crystal  symmetry  case  method  remark  result  measured
intermetallic CaAg  Cmcm, No. 63  -  linear response in PBEsol  -  electron-phonon coupling parameter λ<sub>el</sub>-ph 0.24  -
BaNb2WSe6  P-6  gap: own, wavelength: 589, thickness: 500  r2SCAN with independent particles and r2SCAN's gap, where absorption reaches 1 per μm  -  absorption onset (α = 1 μm⁻¹) 1.25 eV  -
Rb2Te  P63/mmc  -  DD-RSH-CAM with spin-orbit coupling  -  calculated bandgap 3.03 eV  Rb2Te (phase not stated): band gap = 3.3 eV
LuZrO<sub>3</sub>I  C2/m, No. 12  -  HSE06  -  calculated smallest direct gap 4.11 eV  -
Na2SbAsSe4  P1  temperature: 300  PET-MAD, anharmonic (SCPH), on a structure that the potential relaxed and DFT didn't  -  anharmonicity measure σ^A at 300 K without zero-point motion (SCPH, machine-learned potential) 0.25  -
scandium zirconium oxide (Sc<sub>2</sub>ZrO<sub>5</sub>)  P-1, No. 2  -  LDA  without LO-TO splitting  highest Γ-point phonon frequency 715 cm⁻¹  -
La<sub>2</sub>(N<sub>2</sub>)(CN<sub>2</sub>)  R-3m, No. 166  -  r2SCAN+rVV10 with independent particles and HSE06's gap  -  IPA optical dielectric constant 5.73; polarization anisotropy of the absorption onset 0.60 eV; photovoltaic efficiency limit for an absorber thickness of 500 nm 8.4 %; abs. coeff. (589 nm) 0.00 per μm  -
antifluorite Li<sub>2</sub>Se  -  -  r2SCAN+rVV10  -  average volume per atom 17.7 Å³ per atom  volume = 18.05 Å³/atom (diffraction)
barium zirconium selenide (BaZr<sub>2</sub>Se<sub>4</sub>)  P2<sub>1</sub>/m, No. 11  -  r2SCAN+rVV10  -  calculated bandgap 0.00 eV  -
Mg2AsI  P63mc  -  r²SCAN  -  electron band mass 0.48 m_0  -
RbMoO<sub>3</sub>Cl  Cm, No. 8  -  HSE06  -  calculated smallest direct gap 3.84 eV  -
L12 LaPd<sub>3</sub>  Pm-3m, No. 221  -  phonons alone in r2SCAN, at 300 K  -  r2SCAN electron mean free path at 300 K 25.2 nm  -